Computed values

[DFT (PBE)] orthorhombic Fe3Pt2 (Immm): magnetic moment = 1.84 μB per atom
[r2SCAN meta-GGA] orthorhombic RbO (Immm) (remark: without LO-TO splitting): highest-frequency Γ mode without LO–TO splitting = 833 1/cm [expt.: highest zone-centre phonon 782 cm⁻¹ (powder, Raman)]